PtSeTe (space group P3m1, No. 156), (11-20) surface plane, d_slab = 7.8 Å | DFT (PBE) | work function φ 4.98 eV
Ge3C (space group P3m1, No. 156) | DFT-LDA | N(E) within ~0.2 eV of E_F 0.201 states/eV per atom | mean Fermi velocity ⟨v_F⟩ 4.759 10⁵ m/s
Cu2NiSn (space group Cmcm), (001) surface, 8.6 Å film | MACE-MPA-0 (machine-learned potential) | surface energy 0.96 J/m^2
NiS (space group P-3m1, No. 164), Cl(S), site fraction 1/18 | vdW-DF-cx | N(E) within ~0.4 eV of E_F 0.787 states/eV per atom
Hf2TaTiSi8 (space group Pm, No. 6) | PET-MAD-S 1.6 (machine-learned potential) | modulus of rigidity (Hill average) 95.35 GPa | aggregate Young's modulus Y (VRH) 232.3 GPa | frequency of the highest optical mode at Γ in the computed cell 447.8 1/cm | mixing energy relative to HfTiSi4 and HfTaSi4 in the P21/m structure -2.487 meV atom⁻¹
Ge2Sn (space group P-3m1, No. 164), (11-20) surface plane, H-terminated 8.6 Å slab | DFT (PBE) | E_vac − E_CBM 3.94 eV
RuO2 (space group Pa-3), H substituting for O, 1 in 16 | r2SCAN meta-GGA (remark: doubtful: the average over energy may be far from the value at the Fermi level itself, and can even change the other way) | N(E) within ~0.4 eV of E_F 0.494 states/eV per atom
InGaNAs (space group P3m1, No. 156), (11-20) surface plane, d_slab = 3.7 Å | PBE+D3(BJ) (remark: doubtful: it includes the strain energy of another functional's geometry) | surface energy 0.75 J/m^2
In5N2P3 (space group R3m, No. 160) | DFT (PBEsol) | enthalpy of formation 0.04 eV atom⁻¹
MoWSe4 (space group C2/m), sheet, 1 layer | HSE06@PBE | theoretical band gap 2.05 eV [measured: Mo0.5W0.5Se2 (monolayer, P63/mmc): optical gap 1.57 eV (monolayer, 300 K, photoluminescence)]
MoAl2 (space group P4/mmm, No. 123), neutral O(i), simulation box of 36 atoms | r2SCAN meta-GGA | N(E) within ~0.4 eV of E_F 0.379 states/eV per atom
Ca2HfSnO6 (space group P21/c) | DFT-LDA | mixing energy relative to CaSnO3 and CaHfO3 in the Pnma structure -6.455 meV atom⁻¹
Sn2Si2SSe7 (space group P1) | DFT (PBE) (remark: doubtful) | hole effective mass (harmonic mean over directions) 0.791 mₑ
FeCoNi, (100)-oriented film, ~12 Å thick ({0001} of the parent hexagonal lattice), outermost Co replaced by Pt | DFT-LDA | N(E) within ~0.2 eV of E_F 1.335 states/eV per atom | spin polarization near E_F 1.44 % | largest on-site spin moment 1.915 μ_B
CrSi (space group P2_13, No. 198), (001) surface plane, d_slab = 9.1 Å | r2SCAN meta-GGA (remark: doubtful) | N(E) within ~0.2 eV of E_F 0.932 states/eV per atom
AlB2-type YB2 (space group P6/mmm), neutral C interstitial, under -1% of biaxial strain in the (0001) plane, 36-atom cell, Y-rich | PET-OMat-S (machine-learned potential) | defect formation energy 1.14 eV